DFT results

According to rev-vdW-DF2, PtTi₅ [P2/m] has a calculated Eg of 0.00 eV. At the r2SCAN level, GaAl3P2As2 [P3m1] shows a cell length a of 3.931 Å and a lattice constant c of 12.94 Å. According to LDA, the F₂H₃K₅ (110) surface [C2/m] (14.6 Å thick layer) (remark: doubtful: it includes the strain energy of another functional's geometry) has a surface energy of 0.48 J/m². According to LDA, a neutral In-on-Mg antisite in Mg3In [P63/mmc] (24-atom cell) has an electronic DOS in a window of about ±0.4 eV centered on the Fermi energy of 0.403 states/eV per atom. According to PBEsol, the neutral zinc self-interstitial in Al₂Te₆Zn₃ [R3] (33-atom cell, chemical potentials of the pure elements) has an energy of formation of 1.09 eV. In experiments on undoped MgTe (phase not stated), the band gap is 3.49 eV. At the EV93 level, a substitutional germanium impurity at the tellurium site in NiAs-type magnesium telluride [P6₃/mmc] (6.25% Ge doping) shows a calculated widest gap in the density of states around EF of 0.327 eV and a calculated energy gap between occupied and unoccupied states of 0.327 eV. At the r²SCAN+SOC level, AlIn₄Mg₅ [P4/mmm] (remark: doubtful: it includes the strain energy of another functional's geometry) shows an E_form of -0.10 eV/atom. Experimentally, ZrSiO4 (I41/amd) has a C44 of 113.1 GPa (single crystal, 295 K, adiabatic), a Poisson's ratio of 0.25 (zircon, 298 K), a longitudinal speed of sound of 8.935 km/s (zircon, single crystal, 298 K, Hill average from single-crystal elastic constants, ultrasonic pulse), a transverse speed of sound of 4.828 km/s (zircon, single crystal, 298 K, Hill average from single-crystal elastic constants, ultrasonic pulse) and a Debye temperature of 718 K (single crystal, from elastic constants, mean sound speed from measured single-crystal elastic constants). At the PBEsol level, zirconium silicate [I4₁/amd] shows a stiffness matrix element C44 of 103.7 GPa, a Poisson's ratio from the Hill-averaged bulk and shear moduli of 0.301, a polycrystalline longitudinal sound velocity of 8.759 km/s, a speed of sound (shear waves, polycrystal) of 4.676 km/s and a Debye temperature ΘD from the average sound velocity of 700.9 K. At the LDA level, the AuInTe₂ (001) surface [I4̄2m] (6.9 Å thick layer) shows a conduction band minimum below the vacuum level of 4.47 eV. According to LDA, the AuCuGe₂Sr (100) surface [I4̄m2] (6.5 Å thick layer) has a vacuum work function of 3.81 eV. At the SOGGA level, Ba₂MnO₆U [Fm3̄m] shows a largest atomic spin magnetic moment of 4.117 μB. At the PBEsol+DMFT level, a substitutional molybdenum impurity at the tungsten site in double perovskite Ca₂MnO₆W (1 of 4 replaced) (remark: not the ground state) shows a largest long-lived d-shell local moment in the paramagnetic state of 4.767 μB and a maximum instantaneous local moment of a d shell of 4.792 μB. At the PBEsol level, a film with its surfaces parallel to the (001) planes of La₂Rh₂Zn (thickness t ≈ 12 Å (ordered-cell indices), Pt substitution at the outermost Rh sites) shows an average nearest-neighbour interatomic distance of 2.672 Å, a thickness d from the bottommost to the topmost atom of 10.67 Å and a dNN between a substituted site and the rest of the film of 2.496 Å. According to SevenNet-l3i5 (machine-learned potential), As substituting for Se in HgZnSe2 [P-4m2] (1 in 16) has a substitution energy E_sub of 1.02 eV. According to PBEsol, Zr2ZnAl [Amm2] has a K0 of 111 GPa. At the HSE06 level, the CeCsS₂ (112̄0) surface [R3̄m] (4.2 Å thick layer) shows a calculated Eg of 2.84 eV.